{"compound": "PdSeS", "space_group": "Pca21", "method": "r²SCAN+rVV10", "unit-cell edge length a [Å]": 7.679, "b-axis lattice constant [Å]": 5.730, "c-axis lattice parameter [Å]": 5.623}
{"compound": "SrGe2", "space_group": "P-3m1", "experiment": "volume 25.11 Å³/atom (diffraction)", "method": "PET-OMat-S (machine-learned potential)", "volume per atom [Å³ per atom]": 26.0}
{"compound": "greenockite (cadmium monosulfide)", "system": "(11-20) surface, 8.3 Å film", "method": "DFT-r2SCAN", "⟨dNN⟩ [Å]": 2.487, "geometric slab thickness excluding atomic radii [Å]": 6.567, "min. internuclear distance [Å]": 2.460}
{"compound": "W2MoN3", "space_group": "Cm", "system": "vanadium substituting for molybdenum, 1 in 6", "method": "r²SCAN+D3(BJ)", "density of electronic states g(E) within roughly 0.4 eV on either side of the Fermi level [states/eV per atom]": 0.502}
{"compound": "elemental iron", "space_group": "Fm-3m", "system": "(111) surface, 5.9 Å film", "experiment": "bulk Fe (phase not stated): band gap 0 eV (a metal, no gap)", "method": "DFT-r2SCAN", "remark": "doubtful", "calculated bandgap energy [eV]": 0.00}
{"compound": "tetragonal strontium titanium trioxide", "space_group": "I4/mcm", "experiment": "Debye temperature 515 K (single crystal, calorimetric, relaxation calorimetry); SrTiO3 (Pm-3m): Poisson's ratio 0.23; SrTiO3 (perovskite structure, Pm-3m): longitudinal speed of sound 8.03 km/s (polycrystal); SrTiO3 (perovskite, cubic, Pm-3m): transverse speed of sound 4.778 km/s (298 K, Hill average of single-crystal constants, ultrasonic pulse)", "method": "DFT-PBEsol", "C44 [GPa]": 47.23, "Voigt-Reuss-Hill Poisson ratio ν_VRH": 0.310, "longitudinal wave speed cL in a polycrystal [km/s]": 7.463, "S-wave velocity of the polycrystalline material [km/s]": 3.918, "Debye temperature (elastic) [K]": 573.0}
{"compound": "TiV3O8", "space_group": "Immm", "system": "(010) surface, 9.7 Å film", "method": "DFT-PBEsol", "density of electronic states g(E) within roughly 0.2 eV on either side of the Fermi level [states/eV per atom]": 0.294, "spin polarization near the Fermi level [%]": 97.56, "maximum atom-resolved spin moment [μ_B]": 1.640}
{"compound": "yttrium sesquioxide", "space_group": "Pccn", "system": "(010) surface, 6.1 Å film", "experiment": "Y2O3 (cubic, Ia-3): mean surface energy 1.66 J/m² (surface enthalpy)", "method": "DFT-PBE", "remark": "doubtful: it includes the strain energy of another functional's geometry", "γ_surf [J/m^2]": 0.85}
{"compound": "α-CdSO4", "space_group": "Pmn21", "system": "(100) surface, 6.6 Å film", "method": "HSE06@PBE", "EA [eV]": 4.28}
{"compound": "NaSrAs", "space_group": "P-62m", "system": "(10-10) surface, 13.5 Å film", "method": "PBE0@PBE", "ionisation energy [eV]": 3.56}
{"compound": "LiGaS2", "space_group": "Pmn21", "system": "(100) surface, 13.3 Å film", "experiment": "bulk LiGaS2 (Pna21): band gap 4.15 eV", "method": "HSE06@PBE", "calculated bandgap energy [eV]": 3.34}
{"compound": "2H-tungsten(IV) telluride", "system": "2D slab, 3 layers", "experiment": "WTe2 (1T' monolayer, Pmn21): band gap 0.06 eV (monolayer, film, doped, ARPES)", "method": "HSE06@PBE", "calculated bandgap energy [eV]": 1.25}